Simulation summary

cubic NiIr3 in #221; r2SCAN meta-GGA; atomic volume 14 Å³/atom
orthorhombic TlY2F7 in #59; r2SCAN meta-GGA; atomic volume 17 Å³/atom
Ca2La3Al2Si8 in Immm; GGA-PBE; atomic volume 23 Å³/atom
rhombohedral HgIn in #166; GGA-PBE; atomic volume 27 Å³/atom [measured: volume 24.12 Å³/atom (diffraction)]
rhombohedral RbBO2 in #167; r2SCAN meta-GGA; atomic volume 16 Å³/atom [measured: volume 16.12 Å³/atom (293 K, diffraction)]
phenacite-type LiZnAsO4; r²SCAN+rVV10; atomic volume 13 Å³/atom
cubic TlZnF3 in #221; r2SCAN meta-GGA; atomic volume 14 Å³/atom
cubic CoTiTe in #216; r²SCAN+rVV10; atomic volume 17 Å³/atom
ε-Au3In; r²SCAN+rVV10; atomic volume 18 Å³/atom [measured: volume 17.98 Å³/atom (diffraction)]
monoclinic TiTe3 in #11; rev-vdW-DF2; atomic volume 29 Å³/atom
orthorhombic GdCo2Ni2B in #35; r2SCAN meta-GGA; atomic volume 12 Å³/atom
monoclinic BaCu2S2 in #12; r2SCAN meta-GGA; atomic volume 21 Å³/atom [measured: BaCu2S2 (Pnma): volume 19.67 Å³/atom (diffraction)]
cubic ThAu2Bi in #225; GGA-PBE; atomic volume 25 Å³/atom
YbCu4Ag in F-43m; r2SCAN meta-GGA; atomic volume 15 Å³/atom
orthorhombic NaHgCl3 in #62; HSE06+D3; atomic volume 25 Å³/atom
orthorhombic SmF3 in #62; r2SCAN meta-GGA; atomic volume 13 Å³/atom [measured: volume 13.00 Å³/atom (diffraction)]